{"compound": "Mn₃P", "space_group": "I4̄, tetragonal", "system": "uniaxial [001] strain of +0.8%", "method": "GGA-PBEsol", "lattice constant a [Å]": 8.759, "lattice constant c [Å]": 4.401, "density [g/cm³]": 7.702, "mean distance to the nearest neighbour [Å]": 2.238, "shortest distance from Mn to its first shell of neighbours [Å]": 2.216, "longest distance from Mn to its first shell of neighbours [Å]": 2.800, "lab value": "unstrained Mn3P (Fe3P type, I-4): a = 9.178 Å (X-ray diffraction); unstrained Mn3P (I-4): density = 6.7 g/cm³"}
{"compound": "MnP-type PdSi", "system": "at p = 4.5 GPa", "method": "r2SCAN meta-GGA", "lattice constant a [Å]": 5.529, "lattice constant b [Å]": 3.426, "lattice constant c [Å]": 6.089, "density [g/cm³]": 7.746, "mean distance to the nearest neighbour [Å]": 2.425, "shortest distance from Pd to its first shell of neighbours [Å]": 2.425, "lab value": "PdSi (Pnma) at ambient pressure: density = 7.69 g/cm³; PdSi (Pnma): a = 5.599, b = 3.381, c = 6.133 Å (diffraction, on the paper's own axes)"}
{"compound": "CoPd₅", "space_group": "P6̄2m, hexagonal", "system": "all spins aligned parallel", "method": "GGA-PBEsol", "lattice constant a [Å]": 4.691, "lattice constant c [Å]": 4.425, "density [g/cm³]": 11.64, "mean distance to the nearest neighbour [Å]": 2.679}
{"compound": "As₃GaIn₃N", "space_group": "R3m, rhombohedral", "system": "at p = 4 GPa", "method": "r2SCAN meta-GGA", "lattice constant a [Å]": 3.988, "lattice constant c [Å]": 39.79, "density [g/cm³]": 5.935, "mean distance to the nearest neighbour [Å]": 2.395, "shortest distance from In to its first shell of neighbours [Å]": 2.135, "longest distance from In to its first shell of neighbours [Å]": 2.568}
{"compound": "N₄Ru₃Zr", "space_group": "Cmmm, orthorhombic", "method": "r2SCAN meta-GGA", "lattice constant a [Å]": 5.719, "lattice constant b [Å]": 8.752, "lattice constant c [Å]": 3.288, "density [g/cm³]": 9.089, "mean distance to the nearest neighbour [Å]": 2.137, "shortest distance from Ru to its first shell of neighbours [Å]": 2.083}
{"compound": "Mn2GeCl6", "space_group": "C2/m", "system": "spins parallel", "method": "rVV10", "lattice constant a [Å]": 15.83, "lattice constant b [Å]": 3.771, "lattice constant c [Å]": 7.308, "density [g/cm³]": 3.046, "mean distance to the nearest neighbour [Å]": 2.566}
{"compound": "PdPt3Sn8", "space_group": "Pm-3m", "method": "r2SCAN meta-GGA", "lattice constant a [Å]": 6.494, "density [g/cm³]": 9.953, "mean distance to the nearest neighbour [Å]": 2.811}
{"compound": "Ge₂PbSi", "space_group": "Pmm2, orthorhombic", "system": "-0.75% isotropic strain within the (001) plane", "method": "r2SCAN meta-GGA", "lattice constant a [Å]": 4.139, "lattice constant b [Å]": 4.142, "lattice constant c [Å]": 12.10, "density [g/cm³]": 6.093, "mean distance to the nearest neighbour [Å]": 2.507, "shortest distance from Si to its first shell of neighbours [Å]": 2.446}
{"compound": "CsRbF4", "space_group": "Cmmm", "method": "r2SCAN meta-GGA", "lattice constant a [Å]": 5.740, "lattice constant b [Å]": 7.286, "lattice constant c [Å]": 5.735, "density [g/cm³]": 4.076, "mean distance to the nearest neighbour [Å]": 2.217}
{"compound": "Cl₃Ti", "system": "freestanding sheet", "method": "r2SCAN meta-GGA", "lattice constant a [Å]": 6.170, "mean distance to the nearest neighbour [Å]": 2.424, "height between the outermost atoms [Å]": 2.771}
{"compound": "KNdO₂", "space_group": "R3̄m, rhombohedral", "system": "+1% isotropic strain within the (101̄0) plane", "method": "GGA-PBEsol", "lattice constant a [Å]": 3.554, "lattice constant c [Å]": 18.68, "density [g/cm³]": 5.211, "mean distance to the nearest neighbour [Å]": 2.475, "shortest distance from Nd to its first shell of neighbours [Å]": 2.361, "longest distance from Nd to its first shell of neighbours [Å]": 2.374, "lab value": "unstrained KNdO2 (α-NaFeO2 type, R-3m): a = 3.59, c = 18.65 Å (X-ray powder diffraction), density = 5.16 g/cm³ (X-ray density)"}
{"compound": "SnO", "space_group": "Pmn21", "method": "rev-vdW-DF2", "lattice constant a [Å]": 3.365, "lattice constant b [Å]": 5.861, "lattice constant c [Å]": 3.863, "density [g/cm³]": 5.872, "mean distance to the nearest neighbour [Å]": 2.149, "lab value": "SnO (P4/nmm): density = 6.45 g/cm³ (given as specific gravity)"}
{"compound": "C₆H₁₀Cl₄N₄Ni", "space_group": "P1̄, triclinic", "method": "HSE06+D3", "remark": "doubtful: two programs disagree under rVV10", "lattice constant a [Å]": 6.974}
{"compound": "C₄LuMn₄Sc", "space_group": "F222, orthorhombic", "system": "+2.4% isotropic strain within the (001) plane", "method": "r2SCAN meta-GGA", "lattice constant a [Å]": 6.351, "lattice constant b [Å]": 8.286, "lattice constant c [Å]": 8.402, "density [g/cm³]": 7.326, "mean distance to the nearest neighbour [Å]": 2.007, "shortest distance from C to its first shell of neighbours [Å]": 1.884}
{"compound": "Ag8In3Sn", "space_group": "R3m", "system": "+1% uniaxial strain along [0001]", "method": "r2SCAN meta-GGA", "lattice constant a [Å]": 5.537, "lattice constant c [Å]": 27.38, "density [g/cm³]": 9.088, "mean distance to the nearest neighbour [Å]": 2.921, "shortest distance from In to its first shell of neighbours [Å]": 3.223, "longest distance from In to its first shell of neighbours [Å]": 3.434}
{"compound": "PtS₄Zr", "space_group": "P2/m, monoclinic", "system": "uniaxial [001] strain of -0.5%", "method": "r2SCAN+D3(BJ)", "lattice constant a [Å]": 5.786, "lattice constant b [Å]": 3.618, "lattice constant c [Å]": 5.897, "density [g/cm³]": 5.580, "mean distance to the nearest neighbour [Å]": 2.446, "shortest distance from Pt to its first shell of neighbours [Å]": 2.418}
{"compound": "GeO₆Si₂", "space_group": "C222, orthorhombic", "system": "+0.8% isotropic strain within the (001) plane", "method": "r2SCAN meta-GGA", "lattice constant a [Å]": 5.160, "lattice constant b [Å]": 9.097, "lattice constant c [Å]": 5.602, "density [g/cm³]": 2.839, "mean distance to the nearest neighbour [Å]": 1.625, "shortest distance from Si to its first shell of neighbours [Å]": 1.609}
{"compound": "C₃H₅N₉", "space_group": "P1̄, triclinic", "method": "HSE06+D3", "lattice constant a [Å]": 4.889, "lattice constant b [Å]": 5.879, "lattice constant c [Å]": 12.11, "density [g/cm³]": 1.660, "mean distance to the nearest neighbour [Å]": 1.186, "shortest distance from N to its first shell of neighbours [Å]": 1.017}
{"compound": "C₁₀H₅ClO₃", "space_group": "P1̄, triclinic", "system": "at p = 2 GPa", "method": "r2SCAN+D3(BJ)", "lattice constant a [Å]": 3.614, "lattice constant b [Å]": 5.643, "lattice constant c [Å]": 18.03, "density [g/cm³]": 1.900, "mean distance to the nearest neighbour [Å]": 1.215, "shortest distance from Cl to its first shell of neighbours [Å]": 1.731}
{"compound": "HfSn3O8", "space_group": "Cmmm", "method": "GGA-PBEsol", "lattice constant a [Å]": 6.759, "lattice constant b [Å]": 6.779, "lattice constant c [Å]": 6.428, "density [g/cm³]": 7.472, "mean distance to the nearest neighbour [Å]": 2.068, "shortest distance from Hf to its first shell of neighbours [Å]": 2.072}
{"compound": "Sc₄SeTe₂", "space_group": "R3̄m, rhombohedral", "system": "+0.5% isotropic strain within the (112̄0) plane", "method": "GGA-PBEsol", "lattice constant a [Å]": 3.833, "lattice constant c [Å]": 39.21, "density [g/cm³]": 5.155, "mean distance to the nearest neighbour [Å]": 2.813, "shortest distance from Se to its first shell of neighbours [Å]": 2.681, "longest distance from Se to its first shell of neighbours [Å]": 2.689}
{"compound": "Cr₉W₄", "space_group": "R3̄m, rhombohedral", "system": "-2.4% isotropic strain within the (0001) plane", "method": "r2SCAN meta-GGA", "lattice constant a [Å]": 4.608, "lattice constant c [Å]": 26.50, "density [g/cm³]": 12.30, "mean distance to the nearest neighbour [Å]": 2.417, "shortest distance from W to its first shell of neighbours [Å]": 2.660, "longest distance from W to its first shell of neighbours [Å]": 2.898}
{"compound": "LaZnIn", "space_group": "P63mc", "method": "r2SCAN meta-GGA", "lattice constant a [Å]": 4.773, "lattice constant c [Å]": 7.842, "density [g/cm³]": 6.849, "mean distance to the nearest neighbour [Å]": 2.937}
{"compound": "AlGaO3", "space_group": "C2/c", "method": "r2SCAN meta-GGA", "lattice constant a [Å]": 9.349, "lattice constant b [Å]": 8.478, "lattice constant c [Å]": 5.006, "density [g/cm³]": 4.895, "mean distance to the nearest neighbour [Å]": 1.847, "β of the conventional cell [°]": 98.25}
{"compound": "F₆Rb₃Sb", "space_group": "R3, rhombohedral", "method": "HSE06 hybrid DFT", "lattice constant a [Å]": 6.868, "lattice constant c [Å]": 15.72, "density [g/cm³]": 3.819, "mean distance to the nearest neighbour [Å]": 2.350}
{"compound": "Mn₄MoTi", "space_group": "F4̄3m, cubic", "method": "r2SCAN meta-GGA", "lattice constant a [Å]": 6.650, "density [g/cm³]": 8.210, "mean distance to the nearest neighbour [Å]": 2.471, "shortest distance from Mo to its first shell of neighbours [Å]": 2.760, "longest distance from Mo to its first shell of neighbours [Å]": 2.880}
{"compound": "Cr3Zn3O8", "space_group": "R-3m", "system": "spins parallel", "method": "GGA-PBEsol", "lattice constant a [Å]": 5.883, "lattice constant c [Å]": 14.40, "density [g/cm³]": 5.540, "mean distance to the nearest neighbour [Å]": 1.963}
{"compound": "Mo₅Ta₂Ti", "space_group": "I4/mmm, tetragonal", "method": "r2SCAN meta-GGA", "lattice constant a [Å]": 6.373, "lattice constant c [Å]": 6.378, "density [g/cm³]": 11.40, "mean distance to the nearest neighbour [Å]": 2.760, "shortest distance from Mo to its first shell of neighbours [Å]": 2.760, "longest distance from Mo to its first shell of neighbours [Å]": 2.760}
{"compound": "BSb", "space_group": "P4₂/mnm, tetragonal", "method": "HSE06 hybrid DFT", "lattice constant a [Å]": 6.393, "lattice constant c [Å]": 3.690, "density [g/cm³]": 5.838, "mean distance to the nearest neighbour [Å]": 2.245, "shortest distance from Sb to its first shell of neighbours [Å]": 2.245, "longest distance from Sb to its first shell of neighbours [Å]": 2.293}
{"compound": "Hg₃S₅Se₃Zn₅", "space_group": "P3m1, trigonal", "system": "+1% isotropic strain within the (0001) plane", "method": "r2SCAN meta-GGA", "lattice constant a [Å]": 4.031, "lattice constant c [Å]": 26.52, "density [g/cm³]": 5.899, "mean distance to the nearest neighbour [Å]": 2.423, "shortest distance from Zn to its first shell of neighbours [Å]": 2.322, "longest distance from Zn to its first shell of neighbours [Å]": 2.470}
{"compound": "CrN₄NbTi₂", "space_group": "Cm, monoclinic", "system": "spin spiral with a rotation angle of 120°", "method": "GGA-PBEsol", "lattice constant a [Å]": 5.145, "lattice constant b [Å]": 2.972, "lattice constant c [Å]": 9.969, "density [g/cm³]": 6.560, "mean distance to the nearest neighbour [Å]": 2.085}
{"compound": "Mg3ZnV2O8", "space_group": "R-3m", "system": "-2.4% uniaxial strain along [0001]", "method": "r2SCAN meta-GGA", "lattice constant a [Å]": 5.959, "lattice constant c [Å]": 14.00, "density [g/cm³]": 4.258, "mean distance to the nearest neighbour [Å]": 1.884, "shortest distance from Zn to its first shell of neighbours [Å]": 2.087, "longest distance from Zn to its first shell of neighbours [Å]": 2.087}